Sr₃Ti₂SnO₉ in P4/mmm was studied in SevenNet-l3i5 (machine-learned potential), where its enthalpy of formation equals -2.82 eV atom⁻¹. LiCo₆B₄ in P-6m2 was studied in DFT (PBE) (remark: doubtful: the average over energy may be far from the value at the Fermi level itself, and can even change the other way), where its DOS within ~0.4 eV of E_F equals 0.807 states/eV per atom. A two-dimensional (2D) nanosheet of HfW₂S₃Se₃ was studied in DFT (r2SCAN) (remark: doubtful), where its CBM depth below vacuum equals 5.42 eV. Within PBE0@PBE, Cs₂CdSe₂O₆ in R-3m is found to have a theoretical band-gap energy of 5.98 eV. Nb3TaO8 in C222 (+1% biaxial strain in the (100) plane) was studied in DFT (r2SCAN), where its volume equals 12.1 Å³/atom. Mg₄ZnS₅ in C2/m was studied in DFT (PBE), where its crystal density equals 3.047 g/cc, its average distance from each atom to its closest neighbor equals 2.587 Å, its a equals 12.19 Å, its unit-cell edge length b equals 3.679 Å, its unit cell dimension c equals 9.007 Å and its β (conventional cell) equals 119.4 degrees. A two-dimensional (2D) nanosheet of NbMoTe₄ was studied in DFT (PBE), where its work function φ equals 4.79 eV. Within DFT (PBE), TaAl in Pm-3m is found to have an enthalpy of formation of 0.08 eV atom⁻¹. Experimentally, TaAl (phase not stated) has a formation enthalpy of -19.2 kcal/mol (298 K). Within DFT (PBEsol), Al₄P₃As in I-42m is found to have a transverse wave speed c_T in a polycrystalline solid of 4.028 km/s and a Θ_D (elastic) of 483.6 K. SnGe₄Se₂Te₃ in Cm was studied in DFT (PBEsol), where its a equals 7.288 Å, its unit-cell edge length b equals 4.117 Å, its unit cell dimension c equals 16.96 Å, its crystal density equals 6.253 g/cc, its average distance from each atom to its closest neighbor equals 2.757 Å and its β (conventional cell) equals 97.59 degrees. Within MACE-MPA-0 (machine-learned potential), Zn3SSe2 in I-4m2 (-1% uniaxial strain along [001]) is found to have an E(ε) − E(0) of 0.311 meV per atom and a tension-positive uniaxial stress of -0.438 GPa. TaVO₅ in Pm was studied in DFT (PBEsol), where its enthalpy of formation equals -2.58 eV atom⁻¹. Within PET-OMat-S (machine-learned potential), Fe₂SnSi in P-6m2 is found to have an enthalpy of formation of -0.06 eV atom⁻¹. ZrTi₃Si₃Ge in Pm (biaxially strained by -0.8% in the (001) plane) was studied in DFT (PBEsol), where its distance from Zr to its farthest first-shell neighbor equals 2.922 Å and its out-of-plane strain normal to (001) equals 0.727 %. zinc-blende SiGe (biaxially strained by +1.5% in the (001) plane) was studied in DFT (LDA), where its E(ε) − E(0) equals 4.397 meV per atom and its mean in-plane normal stress in the tension-positive convention equals 2.224 GPa. Within DFT (PBE), Pb4As in I4/mmm is found to have an a of 3.705 Å, a unit cell dimension c of 21.72 Å, a crystal density of 10.06 g/cc and an average distance from each atom to its closest neighbor of 3.255 Å. LiFeN in P63mc (-1.5% uniaxial strain along [0001]) was studied in MACE-MPA-0 (machine-learned potential) (remark: doubtful: it relaxed to a cell whose proportions differ from the given one's by over 8%), where its volume equals 10.3 Å³/atom. tetragonal WSi₂ in I4/mmm (-1% strain applied along the [100] axis) was studied in MACE-MPA-0 (machine-learned potential), where its volume equals 13.4 Å³/atom. In the lab, unstrained WSi2 (I4/mmm) shows a volume of 13.48 Å³/atom (diffraction). Cs₄PF in Pmn2₁ (biaxially strained by +4.5% in the (001) plane, cell otherwise fixed) was studied in DFT (PBEsol), where its average distance from each atom to its closest neighbor equals 3.096 Å, its distance from phosphorus to the closest atom in its first coordination shell equals 3.474 Å and its distance from P to its farthest first-shell neighbor equals 3.783 Å. MnFePdNi5 in Amm2 (+1.5% biaxial strain in the (001) plane) was studied in DFT (PBE), where its magnetization M equals 1.22 μ_B/atom. Fe₃Pt₂Pd₃Cu₄ in P2/m was studied in PET-OMat-S (machine-learned potential) (remark: not the ground state), where its frequency of the lowest Γ-point optical mode (negative values denote imaginary frequencies) equals 66.48 cm⁻¹. HfTiO₄ in Cmmm was studied in PBEsol+U, where its volume equals 11.4 Å³/atom. Within DFT (PBEsol), FeCoPtNi in Pmmm (biaxially strained by -0.8% in the (010) plane) is found to have a DOS within ~0.2 eV of E_F of 0.724 states/eV per atom, an average Fermi velocity of 3.724 10⁵ m/s, a spin polarization near the Fermi level of -38.58 %, a maximum local spin moment of 2.841 Bohr magnetons, an E(ε) − E(0) of 1.469 meV per atom and a mean in-plane normal stress in the tension-positive convention of -2.372 GPa. CsCl-type NaBr in Pm-3m was studied in MACE-MPA-0 (machine-learned potential), where its total energy with respect to the NaCl-type structure equals 151.4 meV per atom.